DFT results

compound	symmetry	system	experiment	functional	remark	result
ZrTiCuIn	P4mm, No. 99	-	-	LDA	doubtful	mean Fermi velocity ⟨v_F⟩ 2.515 10⁵ m/s
Ga3AlAsP3	Pm, No. 6	-	-	r2SCAN	-	E_form -0.6 eV atom⁻¹
Ag2InBSe4	I-4, No. 82	-	-	r2SCAN	-	lowest optical phonon frequency at Γ (imaginary shown as negative) 18.65 1/cm
PdCd	P4/mmm	-	-	r2SCAN	-	resistivity ρ at 300 K 3 μΩ cm
Ta2WGe2Si4	C222, No. 21	-	-	r2SCAN	-	unit cell dimension a 4.779 Å; cell length b 8.376 Å; cell parameter along the c axis 6.569 Å; ρ_calc 10.15 g/cm3; average nearest-neighbour interatomic distance 2.556 Å
GaAsTe2	R-3m, No. 166	-	-	LDA	-	DOS within ~0.2 eV of E_F 0.181 states/eV per atom; mean Fermi velocity ⟨v_F⟩ 5.061 10⁵ m/s
bismuth sulfochloride	P3m1, No. 156	-	BiSCl (Pnma): band gap 1.89 eV (experimental value quoted from Springer Materials)	r²SCAN+D3(BJ)	-	theoretical energy band gap 1.9 eV
niobium monoxide	R-3m, No. 166	-	NbO (phase not stated): band gap 0 eV (a metal, no gap)	r²SCAN+SOC	-	theoretical energy band gap 0.0 eV
LiAgCdSiSe3Te	P1, No. 1	-	-	PBEsol	-	lowest optical phonon frequency at Γ (imaginary shown as negative) 33.90 1/cm
ScSb2O4Cl	P4/mmm, No. 123	-	-	PET-OMat-S+D3(BJ) (machine-learned potential)	-	B_0 87 GPa
InGa4P2As3	R3m, No. 160	-1.2% biaxial strain parallel to (0001)	-	r2SCAN	-	cell volume per atom 22 A^3/atom
silver cyanide	P6mm, No. 183	-	AgCN (R3m): highest zone-centre phonon 2164 cm⁻¹ (powder, infrared spectroscopy)	optB88-vdW	doubtful: it relaxed to a cell whose proportions differ from the given one's by over 8%; without LO-TO splitting	highest phonon wavenumber at q = 0 (without LO–TO splitting) 2207 1/cm